First-principles data

| Formula | Symmetry | System | measured | Theory | Volume per atom [Å³/atom] |
|---|---|---|---|---|---|
| CaFe4O12V2 | No. 194 | - | - | r²SCAN+U | 12.4 |
| Nb2O5Sn | No. 7 | - | - | r²SCAN+rVV10 | 13.8 |
| L12 FeNi3 | Pm-3m | - | volume 11.14 Å³/atom (diffraction) | DFT-r2SCAN | 10.8 |
| F2Sr | No. 62 | - | F2Sr (Fm-3m): volume 15.54 Å³/atom (diffraction) | DFT-r2SCAN | 14.7 |
| Cr2PdRb2Te4 | No. 69 | - | - | HSEsol | 32.1 |
| AuSr | No. 221 | - | AuSr (P21/m): volume 29.10 Å³/atom (diffraction) | r²SCAN+rVV10 | 26.9 |
| Cr2GeTe3 | No. 11 | - | - | r²SCAN+rVV10 | 24.9 |
| Cu3O4Si | No. 5 | - | - | DFT-HSE06 | 11.2 |
| Cr3Cu2F21 | No. 2 | - | - | r²SCAN+U+rVV10 | 13.2 |
| Bi4Lu3Ni3 | No. 220 | - | - | DFT-r2SCAN | 21.9 |
| SiTa4 | No. 69 | - | - | DFT-r2SCAN | 17.1 |
| AlN | No. 62 | NSP calculation | AlN (P63mc): volume 10.43 Å³/atom (diffraction) | DFT-r2SCAN | 11.8 |
| Ba6Ir5Ni5O30Rb4 | No. 164 | - | - | DFT-r2SCAN | 13.6 |
| GeTe4Y2 | No. 1 | - | - | r²SCAN+rVV10 | 32.5 |
| Pd3InSi4 | P6/mmm | - | - | DFT-r2SCAN | 20.2 |
| α-quartz-type FeO4P | No. 152 | - | volume 13.73 Å³/atom (diffraction) | r²SCAN+U | 13.8 |
| GeN3PSr | No. 4 | - | - | r²SCAN+rVV10 | 14.2 |
| La2PNSe4 | P21 | - | - | r²SCAN+rVV10 | 24.7 |
| S2TiV | No. 194 | - | - | DFT-r2SCAN | 15.1 |
| BN2Ti | No. 5 | - | - | DFT-r2SCAN | 9.9 |
| Bi2Hf2Si3 | No. 1 | - | - | r²SCAN+rVV10 | 22.1 |
| LaN3Si2 | No. 14 | NSP calculation | - | DFT-r2SCAN | 13.9 |
| α-N4Si3 | No. 159 | - | volume 10.49 Å³/atom (diffraction) | DFT-r2SCAN | 10.4 |
| CaTi2O4 | Pnma | - | CaTi2O4 (Cmcm): volume 10.87 Å³/atom (diffraction) | r²SCAN+U | 11.1 |